LaIr3B2 [#191] / PBEsol / formation energy: -0.65 eV/atom
ordered Zr0.75Ti0.25N [#221] / LDA / formation energy: -2.14 eV/atom
RhCuAl2 [#225] / WC / formation energy: -0.63 eV/atom
RuP2 [#71] / PBE / formation energy: -0.23 eV/atom
SrCd2Si2 [P-3m1] / PBE / formation energy: -0.01 eV/atom
Mg4NiAg3Sb4 [#215] / LDA / formation energy: -0.33 eV/atom
CaNiCl3 [#221] / MACE-MPA-0 (machine-learned potential) / formation energy: -1.28 eV/atom
Si5Sn [#155] / PBE+rVV10L (remark: doubtful: it includes the strain energy of another functional's geometry) / formation energy: 0.41 eV/atom
Ru2Ge3 [I4/mmm] / PBE / formation energy: -0.04 eV/atom
SnO2 [#9] / PBE (remark: doubtful: it includes the strain energy of another functional's geometry) / formation energy: -1.30 eV/atom; vs experimental value: SnO2 (tetragonal, P42/mnm): formation enthalpy = -580.7 kJ/mol (298 K)
HfNbC2 [#123], superlattice with a 1 + 1 repeat / r2SCAN / formation energy: -0.92 eV/atom
BaAu2S2 [#139] / PBE / formation energy: -0.70 eV/atom
CdCuP [P63/mmc] / PBEsol / formation energy: 0.02 eV/atom
B1 HfC / RPBE / formation energy: -1.01 eV/atom; vs experimental value: formation enthalpy = -225.9 kJ/mol (cubic, 298 K)
HfZrCSi [#123] / r2SCAN / formation energy: -0.50 eV/atom
Au2AgIn [#156] / PET-OMAD-S (machine-learned potential) / formation energy: 0.01 eV/atom
ZrSiO4 [#141] / vdW-DF / formation energy: -3.22 eV/atom; vs experimental value: formation enthalpy = -2033.4 kJ/mol (zircon, 298 K)
CaCuS2 [#123] / PBEsol / formation energy: -1.05 eV/atom
RbO3Cl [R3m] / SevenNet-l3i5+D3(BJ) (machine-learned potential) / formation energy: -0.84 eV/atom; vs experimental value: formation enthalpy = -392.4 kJ/mol (298 K)
Ti2Ga [#194] / LDA (remark: doubtful: it includes the strain energy of another functional's geometry) / formation energy: -0.46 eV/atom; vs experimental value: formation enthalpy = -0.404 eV per atom (give or take 0.015, by high-temperature direct synthesis calorimetry)
NbMoRhAl [#99] / PBEsol / formation energy: -0.35 eV/atom
LiBaSb [#194] / LDA / formation energy: -0.99 eV/atom
NiCuRu [P3m1] / RPBE (remark: doubtful: it includes the strain energy of another functional's geometry) / formation energy: 0.20 eV/atom
GaAl2P2Sb [#156] / LDA (remark: doubtful: it includes the strain energy of another functional's geometry) / formation energy: -0.36 eV/atom